Computed values

Within PET-MAD-S 1.6 (machine-learned potential), MgCd4Se2Te3 (space group I-4m2) is found to have a volume of 32.0 Å³/atom.
orthorhombic SrZnF₄ (space group Cmc2₁) (in the unit cell of BaZnF₄) was studied in AM05, where its hole mass (harmonic mean over directions) equals 2.901 m_e.
cubic BaSrZrSnO₆ (space group F-43m) was studied in LAK, where its computed smallest direct gap equals 5.174 eV.
Within DFT (PBE), trigonal TaSi₇C₈ (space group P3m1) is found to have a volume of 11.0 Å³/atom.
Within WC, trigonal Mo₂Rh₃ (space group P-3m1) (at 10 gigapascals) is found to have a computed band gap of 0.00 eV.
LaAgSb2 (space group P4/nmm) (+2.4% biaxial strain in the (100) plane, other dimensions held) was studied in DFT (PBEsol) (remark: doubtful), where its density of states within about 0.2 eV of the Fermi level equals 0.271 states/eV per atom.
MgGeO2 (space group P4/nmm) was studied in DFT-LDA, where its energy of formation equals -1.71 eV/atom.
Within DFT (PBEsol), triclinic TiSn₂SiO₈ (space group P-1) is found to have a volume of 10.6 Å³/atom.
Within r2SCAN meta-GGA, A7 antimony (+1.5% [0001] uniaxial strain) (remark: without LO-TO splitting) is found to have a top optical phonon of 160 cm-1. When unstrained Sb (R-3m) is measured, the highest zone-centre phonon is 155.8 cm⁻¹ (single crystal, 7 K, femtosecond pump-probe reflectivity).
tetragonal CaPbF₄ (space group P4/mmm) was studied in PET-MAD-S 1.6 (machine-learned potential), where its energy of formation equals -3.41 eV/atom.
Au2Ga2S3Se (space group P3m1) was studied in PBE+D3(BJ), where its computed band gap equals 0.00 eV.
WMo3S8 (space group Pmm2) (+1.5% biaxial strain in the (010) plane) was studied in GFN1-xTB (tight binding) (remark: doubtful: it relaxed to a cell whose proportions differ from the given one's by over 8%), where its volume equals 18.0 Å³/atom.
Ti3VSi2Ge2 (space group Pmmm) (at 12 GPa) was studied in DFT (PBE), where its density of states within about 0.2 eV of the Fermi level equals 0.624 states/eV per atom.
orthorhombic BaCaTi₂O₆ (space group Imm2) (+1% (100) biaxial strain) was studied in rigid-ion Morse (force field) (remark: doubtful), where its energy relative to the unstrained cell equals 2.627 meV/atom and its mean in-plane stress, positive in tension equals 3.407 GPa.
Within MACE-MPA-0 (machine-learned potential), theta-dinickel silicide (space group P6₃/mmc) (at 10 gigapascals) is found to have a volume of 10.5 Å³/atom. Measurements on Ni2Si (P63/mmc) at ambient pressure find a volume of 10.22 Å³/atom (diffraction).
tetragonal hafnium diselenide (space group P4₂/nmc) (at 2 gigapascals) was studied in MS2, where its volume equals 22.7 Å³/atom.
trigonal MgI₂O₆ (space group P3) (+1.6% biaxial (0001) strain at constant perpendicular cell length) was studied in HSE06@PBE, where its computed smallest direct gap equals 4.944 eV.
Within DFT (PBEsol), rhombohedral YInN₂ (space group R-3m) is found to have an energy relative to the P-3m1 order of -13.85 meV/atom.
Within DFT (PBE), ilmenite TiFeO3 (space group R-3) (+2.4% biaxial strain in the (0001) plane) is found to have a volume of 10.8 Å³/atom. Experiment gives unstrained TiFeO3 (R-3) a volume of 10.53 Å³/atom (diffraction).
orthorhombic Ag₅PS₄Cl₂ (space group Amm2) was studied in r2SCAN meta-GGA, where its volume equals 21.5 Å³/atom. In experiments on Ag5PS4Cl2 (Amm2), the volume is 21.53 Å³/atom (diffraction).
YNbO4 (space group Cmmm) was studied in RPBE, where its mean electron mass equals 0.87 m_e.
Within r2SCAN meta-GGA, cubic molybdenum hexafluoride (space group Im-3m) (remark: doubtful) is found to have a mean electron mass of 7.96 m_e.
Within DFT-LDA, an ultrathin sheet of GeSb₂Se₄ (in-plane strain: +0.75%, biaxial) (remark: doubtful) is found to have a work function of 4.91 eV.
A sheet of SnSb2Te4 was studied in vdW-DF, where its ionization energy equals 5.16 eV.
Within HSE06@PBE, orthorhombic AlB₇N₈ (space group Pmm2) is found to have a computed smallest direct gap of 4.200 eV.
monoclinic Ni₇AuIn₄ (space group P2/m) (+4.5% shear, axes [100] and [010]) was studied in WC, where its density of states within about 0.4 eV of the Fermi level equals 0.713 states/eV per atom.
An ultrathin sheet of vanadium(III) oxybromide (in-plane strain: +1.5%, biaxial) was studied in HSE06 hybrid DFT (remark: doubtful: this k-mesh is coarse for a metal), where its ionization energy equals 7.02 eV.
Within BLYP, α-gallium(III) oxide (space group R-3c) is found to have a computed band gap of 2.69 eV. Experiment gives it a band gap of 5.1 eV (α, corundum).
tetragonal Hf₂ZrSnS₈ (space group I-42m) was studied in SevenNet-0+D3(BJ) (machine-learned potential), where its energy of formation equals -1.30 eV/atom.
Cu4Zn4AsP3 (space group P-43m) (+1.5% biaxial strain in the (001) plane) was studied in DFT-LDA, where its density of states within about 0.4 eV of the Fermi level equals 0.094 states/eV per atom and its mean in-plane stress, positive in tension equals 1.242 GPa.
rhombohedral yttrium orthoaluminate (space group R3m) was studied in DFT (PBE), where its shear modulus (Hill average) equals 76.83 GPa, its Young's modulus (Hill average) equals 200.2 GPa, its elastic constant C11 equals 239.3 GPa, its elastic constant C12 equals 115.1 GPa and its elastic constant C13 equals 136.2 GPa.
Within DFT (PBEsol), Sn3GeSi2N8 (space group Pm) (+3% biaxial strain in the (001) plane) (remark: doubtful) is found to have a hole mass (harmonic mean over directions) of 1.462 m_e.